DFT results

Crystal & Space group & Case & Method & Remark & Result & experiment \\
\hline
beryllium zinc sulfide Be$_{2}$Zn$_{3}$S$_{5}$ & R3m & external pressure of 5 GPa & HSE06 & - & theoretical electronic band gap 3.68 eV & - \\
Sc2O3 & Pbca & +1.2% biaxial strain in the (100) plane & HSE06 & - & theoretical electronic band gap 5.71 eV & unstrained Sc2O3 (Ia-3): band gap = 5.7 eV \\
Rb$_{2}$PtBrCl$_{2}$I & Amm2 & - & PBEsol & - & V/N 34.7 Å³ per atom & - \\
Li-Ag compound LiAg$_{3}$ & Pm$\bar{3}$m & lattice parameters set to PtAg$_{3}$ values & vdW-DF-cx & - & electronic DOS in a window of about ±0.2 eV centered on the Fermi energy 0.275 states/eV per atom; average band velocity magnitude at E$_{F}$ 10.04 10⁵ m/s; modulus of rigidity (Hill average) 29.22 GPa; Young's modulus (Voigt–Reuss–Hill average) 78.27 GPa; C11 98.63 GPa; C12 72.32 GPa & - \\
AgAlSiO$_{4}$ & I$\bar{4}$ & - & PBEsol & - & formation energy per atom -2.28 eV atom⁻¹ & - \\
Fe-Pt-Ni compound FePt$_{2}$Ni & P4/mmm & +6.75% [110]/[001] shear strain & r2SCAN & - & electronic DOS in a window of about ±0.2 eV centered on the Fermi energy 0.566 states/eV per atom; average band velocity magnitude at E$_{F}$ 4.432 10⁵ m/s; spin polarization near the Fermi level -52.05 %; highest spin moment of any atom 3.487 Bohr magnetons; strain-induced change in total energy 24.25 meV/atom; tangential stress 8.462 GPa & - \\
ZrTi2MoN4 & R3m & -1.5% biaxial strain in the (0001) plane & r2SCAN & doubtful: the average over energy may be far from the value at the Fermi level itself, and can even change the other way & electronic DOS in a window of about ±0.2 eV centered on the Fermi energy 0.431 states/eV per atom & - \\
Ag3 As2 Ce1 & P$\bar{3}$m1, no. 164 & - & r2SCAN & - & formation energy per atom -0.49 eV atom⁻¹ & - \\
1T-PtSe$_{2}$ & P$\bar{3}$m1 & +1% strain applied along the [11$\bar{2}$0] axis & MN12-L & - & electronic DOS in a window of about ±0.2 eV centered on the Fermi energy 0.077 states/eV per atom & - \\
Nb-Mo-Ir compound NbMoIr$_{6}$ & P$\bar{6}$m2 & +1.6% strain applied along the [1$\bar{1}$00] axis & PBEsol & - & V/N 14.6 Å³ per atom & - \\
tantalum nickel silicide TaNiSi$_{3}$ & P2/m & - & r2SCAN & - & formation energy per atom -0.17 eV atom⁻¹ & - \\
Tl-2212 (Ba$_{2}$CaCu$_{2}$Tl$_{2}$O$_{8}$) & - & +2.4% strain applied along the [100] axis & r2SCAN & - & V/N 14.9 Å³ per atom & unstrained Ba2CaCu2Tl2O8 (I4/mmm): volume = 14.52 Å³/atom (diffraction) \\
hafnium tantalum germanide HfTaGe & I4/mmm & - & HSE12s & - & theoretical electronic band gap 0.00 eV & - \\
bismuth telluride Bi$_{2}$Te$_{3}$ & C2/m & - & r2SCAN+D3(BJ) & - & formation energy per atom -0.26 eV atom⁻¹ & Bi2Te3 (rhombohedral, R-3m): formation enthalpy = -18.7 kcal/mol (298 K) \\
Ta-Ru-Co-Ni compound Ta$_{2}$Ru$_{4}$CoNi & P4/mmm & - & vdW-DF2 & - & electronic DOS in a window of about ±0.2 eV centered on the Fermi energy 0.999 states/eV per atom & - \\
Sc-Co-Cu compound Sc$_{4}$Co$_{2}$Cu & R$\bar{3}$m & - & MACE-MPA-0 (machine-learned potential) & - & K$_{0}$ 82 GPa & - \\
Sr2HfS4 & Pbam & - & GLLB-SC & - & hole effective mass (harmonic mean over directions) 0.728 m_0 & - \\
NbPtS$_{2}$Se$_{2}$ & Cm & - & rev-vdW-DF2 & - & formation energy per atom -0.65 eV atom⁻¹ & - \\
Sc2O2Se & P-3m1 & - & r2SCAN & - & effective mass of electrons 0.74 m_0 & - \\
magnesium zinc tin oxide Mg$_{2}$ZnSn$_{3}$O$_{6}$ & Cm & - & HSE06 & - & average Zn-site bond length (4 nearest neighbors) 2.092 Å & - \\
InGaP2 & P3m1 & +1.5% biaxial strain in the (0001) plane & PBEsol & - & theoretical lowest direct band-gap energy E$_{dir}$ 0.485 eV & unstrained Ga0.5In0.5P (alloy, F-43m): band gap = 1.9 eV (298 K, direct, random alloy (disordered Ga/In)) \\
C$_{28}$H$_{24}$N$_{2}$O$_{4}$S$_{4}$ & P$\bar{1}$ & external pressure of 2 GPa & r2SCAN+D3(BJ) & - & effective mass of electrons 1.67 m_0 & - \\
CrB-type TaB & - & - & r2SCAN+rVV10 & - & electronic DOS in a window of about ±0.2 eV centered on the Fermi energy 0.197 states/eV per atom; average band velocity magnitude at E$_{F}$ 6.928 10⁵ m/s & - \\
MgZn2-type PuOs$_{2}$ & - & - & PET-OMat-S (machine-learned potential) & - & V/N 18.0 Å³ per atom & PuOs2 (Fd-3m): volume = 17.79 Å³/atom (diffraction) \\